Computed values

Crystal & Symmetry & Method & Volume [Å^3/atom] & lab value \\
\hline
Al3InSb4 & P-43m & MS2 & 31 & - \\
hexagonal gallium monosulfide & - & PET-MAD-S 1.6+D3(BJ) (machine-learned potential) & 21 & volume = 21.57 Å³/atom (diffraction) \\
Ga$_3$Al$_2$AsSb$_4$ & Imm2 & DFT-PBEsol & 28 & - \\
Ru$_9$Hg$_3$BC$_2$ & P$\bar{3}$m1 & DFT-PBE & 14 & - \\